Na2Al2S3Te [C2, no. 5]
functional: PBEsol+D3(BJ)
remark: doubtful: it includes the strain energy of another functional's geometry
E_form: -1.1 eV/atom

YTeBr [Pmmn, no. 59], under biaxial strain of +1% in the (001) plane
functional: PET-MAD-S 1.6+D3(BJ) (machine-learned potential)
remark: without LO-TO splitting
highest phonon wavenumber at q = 0 (without LO–TO splitting): 193 cm^-1

CsAsTe2 [R3m]
functional: PBEsol
remark: doubtful: two programs disagree under PBEsol
hole conductivity effective mass (directional harmonic mean): 0.891 mₑ

LaPd2Cd [R-3m]
functional: SCAN+rVV10
volume per atom: 22 Å³/atom

Mo2ZrCN2 [P3m1, no. 156]
functional: PBEsol
lowest q = 0 optical phonon frequency ν_opt (minus sign if imaginary): 103.2 cm^-1

MgHg3SSe2Te [Cm, no. 8], under biaxial strain of +1.2% in the (100) plane
functional: HSE06
calculated energy band gap: 0.7 eV

BePb2Zn2Te5 [R3m]
functional: HISS
volume per atom: 33 Å³/atom

GeSi11C2 [R3m, no. 160]
functional: SevenNet-0 (machine-learned potential)
Voigt–Reuss–Hill shear modulus: 36.77 GPa
Young's modulus (Voigt–Reuss–Hill average): 95.90 GPa
elastic modulus C11: 113.2 GPa
elastic modulus C12: 46.10 GPa
elastic modulus C13: 66.13 GPa
elastic modulus C33: 181.2 GPa

PdPtNi8 [P4/m]
functional: PET-OMat-S (machine-learned potential)
bulk modulus B0: 197 GPa

strontia [P6_3/mmc, no. 194]
functional: r2SCAN+D3(BJ)
mean high-frequency relative permittivity: 3.626
n∞ (orientational average): 1.904
birefringence Δn (ne − no): 0.036
experiment: SrO (Fm-3m): electronic permittivity 3.31 (square of refractive index), refractive index 1.87 (at 589.3 nm, 293 K)

Zn3WN4 [I-42m]
functional: PET-OMat-S (machine-learned potential)
elastic modulus C44: 81.37 GPa
Poisson's ratio νH in the Hill approximation: 0.304
speed of sound (longitudinal, polycrystalline): 5.528 km/s
polycrystalline transverse sound velocity: 2.933 km/s
Debye temperature from elastic constants: 419.8 K

PdTeO4 [C2/c, no. 15]
functional: HSE06
calculated direct band gap: 2.104 eV

Ag4TiTe4 [I-42m, no. 121]
functional: LDA
remark: doubtful: it includes the strain energy of another functional's geometry
E_form: -0.2 eV/atom

Y3GaSe2 [Immm, no. 71], under biaxial strain of -2% in the (001) plane
functional: HSE06
calculated energy band gap: 0.0 eV

ZnCdSn2P3Sb [P1, no. 1]
functional: PET-OMAD-S (machine-learned potential)
volume per atom: 26 Å³/atom

TiWSi [Pnma, no. 62]
functional: r2SCAN
lowest q = 0 optical phonon frequency ν_opt (minus sign if imaginary): 111.6 cm^-1

SrCaNBr [P6_3mc, no. 186], cell parameters taken from SrCaNI
functional: v2-sregTM
calculated energy band gap: 2.0 eV

TaWRu4 [Cmmm, no. 65]
functional: HSE06
volume per atom: 15 Å³/atom

In4N2PAs [P3m1, no. 156]
functional: WC
remark: doubtful: it includes the strain energy of another functional's geometry
E_form: 0.1 eV/atom

Pb5C3Ge2 [I-4m2, no. 119]
functional: LDA
remark: doubtful: it includes the strain energy of another functional's geometry
E_form: 1.1 eV/atom

BeO [P42/mnm]
functional: SOGGA
volume per atom: 7 Å³/atom
experiment: volume 6.97 Å³/atom (diffraction)

CrNiF6 [R-3, no. 148]
functional: PBEsol
remark: without LO-TO splitting
highest phonon wavenumber at q = 0 (without LO–TO splitting): 561 cm^-1

HfTiVN3 [P3m1], +0.8% biaxial strain in the (0001) plane
functional: r2SCAN+SOC
electronic density of states near the Fermi level (within about 0.2 eV): 0.503 states/eV per atom
strain-induced change in total energy: 1.725 meV/atom
average in-plane stress (tensile positive): 3.443 GPa

SrCaMgAsP [Cmc21]
functional: r2SCAN
average electron effective mass: 0.36 mₑ